When RuCoSi4 (R-3m) is calculated with DFT (PBEsol), the atomic volume is 13.7 Å³ per atom.

When GaAlP2 (P-4m2) is calculated with GFN1-xTB (tight binding), the atomic volume is 21.9 Å³ per atom.

When Bi2Pd (I4/mmm) is calculated with PBE+D3(BJ), the a is 3.374 Å, the lattice parameter c is 12.68 Å, the crystallographic density D_x is 12.07 g/cc, the mean NN distance is 2.967 Å, the minimum first-shell distance around Pd is 2.967 Å and the longest center-to-vertex distance in the Pd coordination polyhedron is 2.967 Å. In experiments on it, a = 3.369, c = 12.98 Å (tetragonal beta phase, single crystal, X-ray diffraction) and the density is 11.87 g/cm³ (β, X-ray density).

We ran r2SCAN meta-GGA on In5P2As3 (Imm2) and found that its hole effective mass (harmonic mean over directions) is 0.079 m₀.

We ran SCAN on orthorhombic Sn2SbVO6 (No. 25) (cell parameters taken from Pb2SbVO6) and found that its N(E) within ~0.2 eV of E_F is 0.157 states/eV per atom, its spin polarization around the Fermi energy is 66.96 % and its maximum atom-resolved spin moment is 1.202 μ_B.

When CsCl-type YRh (-1.5% [001] uniaxial strain) is calculated with revPBE, the atomic volume is 20.5 Å³ per atom. Experiment gives unstrained YRh (Pm-3m) a volume of 19.77 Å³/atom (diffraction).

We ran PW91 on monoclinic Y3Sc2InN6 (No. 10) (+1.5% [100] uniaxial strain) and found that its electron band mass is 0.26 m₀.

We ran DFT (PBEsol) on orthorhombic SnPbHf2O6 (No. 38) and found that its calculated electronic band gap is 2.24 eV.

We ran DFT (PBEsol) on TiSi3O8 (P3m1) (+2.4% uniaxial strain along [1-100], other dimensions held) (remark: doubtful) and found that its strain energy is 5.644 meV per atom.

We ran DFT-LDA on ZrSnGeSi3N8 (R3m) (+2.4% uniaxial strain along [0001]) and found that its hole effective mass (harmonic mean over directions) is 0.354 m₀.

When orthorhombic Ga4Al2P5As (No. 25) (-0.5% [010] uniaxial strain) is calculated with DFT (PBEsol), the longest center-to-vertex distance in the Ga coordination polyhedron is 2.420 Å and the mean ε_trans is 0.120 %.

When L12 Pt3Fe (No. 221) is calculated with r2SCAN meta-GGA (remark: not the ground state), the N(E) within ~0.2 eV of E_F is 0.770 states/eV per atom, the average electron speed at the Fermi level is 4.012 10⁵ m/s, the spin polarization around the Fermi energy is -21.28 % and the maximum atom-resolved spin moment is 3.520 μ_B. When Pt3Fe (Pm-3m) is measured, the ordered moment is 3.3 μB (for Fe).